Compound; Symmetry; Case; experiment; Theory; Remark; Result
WVS₄; Amm2, No. 38; -; -; PBEsol+DMFT; -; "maximum long-time d-shell magnetic moment in the paramagnetic phase 0.466 μ_B; maximum short-time (τ = 0) d-shell moment 1.809 μ_B; mass enhancement m*/m 1.449"
GaK₂H₅; P4/mmm, No. 123; -; -; r2SCAN; -; conduction-band effective mass 0.41 mₑ
Ni5AuSn6; R-3; at 12 GPa; -; r2SCAN+rVV10+SOC; -; atomic volume 16.3 Å3/atom
IF₃; Cmc2₁, No. 36; P = 2 GPa; -; r2SCAN+D3(BJ); -; wavenumber of the lowest-lying optical phonon at the Brillouin zone centre (negative if imaginary) 49.77 cm-1
Ge₃Si₂C; P3m1, No. 156; (101̄0) biaxial strain, ε = -1%; -; SevenNet-0 (machine-learned potential); -; atomic volume 17.9 Å3/atom
AlGaCaS₄; P4/nbm, No. 125; -; -; PBEsol; -; "hole eff. mass (directional harmonic avg.) 0.753 mₑ; Voigt–Reuss–Hill shear modulus 26.40 GPa; VRH Young's modulus 65.78 GPa; C11 66.28 GPa; C12 28.31 GPa"
HgCs₂Po₂; C2/m, No. 12; -; -; EV93; -; conduction-band effective mass 0.31 mₑ
CdLa2VO6; R-3; on the lattice of MgLa2VO6; -; PBEsol; -; magnetic moment 0.10 Bohr magnetons per atom
Bi₂Ca; Cmcm, No. 63; -; volume 30.82 Å³/atom (diffraction); PBEsol; -; atomic volume 29.8 Å3/atom
Al₃AuSc₂; Pmm2, No. 25; -; -; optB88-vdW; doubtful: it includes the strain energy of another functional's geometry; ΔEf -0.63 eV per atom
WRu2Ni; P4/mmm; +2% uniaxial strain along [001], other dimensions held; -; HSE06; doubtful: differences from other cells or methods may come from unequal k-meshes, smearings or other settings; wavenumber of the lowest-lying optical phonon at the Brillouin zone centre (negative if imaginary) 84.97 cm-1
In₂Ag₃I₅; C2/m, No. 12; -; -; PBEsol; -; ΔEf -0.40 eV per atom
B2 CaO; -; -; CaO (Fm-3m): formation enthalpy -635 kJ/mol (298 K, Kubaschewski thermochemical tables); RPA@r2SCAN; -; ΔEf -2.73 eV per atom
AuAg₂RbS₂; C2/m, No. 12; (010) biaxial strain, ε = +1.6%; -; HSE06; -; calculated bandgap energy 2.59 eV
CaSnO3; R-3; +2% biaxial strain in the (0001) plane; unstrained CaSnO3 (R-3): band gap 4.4 eV (powder, optical absorption); r2SCAN+D3(BJ)-ATM; -; calculated bandgap energy 3.46 eV
Ni₂Al; I4/mmm, No. 139; -; -; r2SCAN; without LO-TO splitting; highest phonon wavenumber at q = 0 (without LO–TO splitting) 335 cm-1
Ag2Pt5Cu; I4/mmm; -; -; EAM (force field); -; compression modulus 243 GPa
Nb₂Ca₄O₉; P6₃/m, No. 176; -; -; r2SCAN; without LO-TO splitting; highest phonon wavenumber at q = 0 (without LO–TO splitting) 811 cm-1
Ba₂GeO₄; I4/mmm, No. 139; -; -; PBEsol; -; atomic volume 14.6 Å3/atom
GeSiS₂Se₂; C2, No. 5; -; -; HSE06; -; calculated lowest direct bandgap 2.915 eV
Y₂B₂O₄SeS; Cm, No. 8; -; -; r2SCAN; -; conduction-band effective mass 1.21 mₑ
Cs2Sb2OTe3; P1; -; -; PBEsol; -; εs 17.3
Ga₄NAs₃; Amm2, No. 38; -; -; PBEsol; -; average DOS within approximately ±0.2 eV of the Fermi level 0.141 states/eV per atom
WBaSe₄; I4₁/a, No. 88; -; -; LDA; -; atomic volume 30.0 Å3/atom
Nb2RuAg; P4/mmm; on the lattice of Nb2RuNi; -; HSE06; -; calculated bandgap energy 0.00 eV
Pt₃Ru₅; Amm2, No. 38; -; -; LDA; doubtful: it includes the strain energy of another functional's geometry; ΔEf 0.08 eV per atom
PbRaSe₂; R3̄m, No. 166; -; -; vdW-DF-cx; -; atomic volume 33.5 Å3/atom
C16 NiZr₂; I4/mcm, No. 140; -; -; HSE12s; without LO-TO splitting; highest phonon wavenumber at q = 0 (without LO–TO splitting) 208 cm-1
MgZnO2; P-6m2; -; MgZnO2 (alloy, P63mc): band gap 4.5 eV (film); LDA; -; calculated lowest direct bandgap 2.074 eV
Sc₃C₂; P3̄m1, No. 164; P = 15 GPa; -; HSE06; -; calculated bandgap energy 0.00 eV
AgYSSe; Cmm2, No. 35; -; -; rMS-RPBEl; -; conduction-band effective mass 0.33 mₑ
V₂CGe; P6₃/mmc, No. 194; strained +2.25% in shear between [11̄00] and [112̄0]; -; r2SCAN; -; "average DOS within approximately ±0.2 eV of the Fermi level 0.602 states/eV per atom; elastic strain energy 1.684 meV atom⁻¹; τ 2.040 GPa"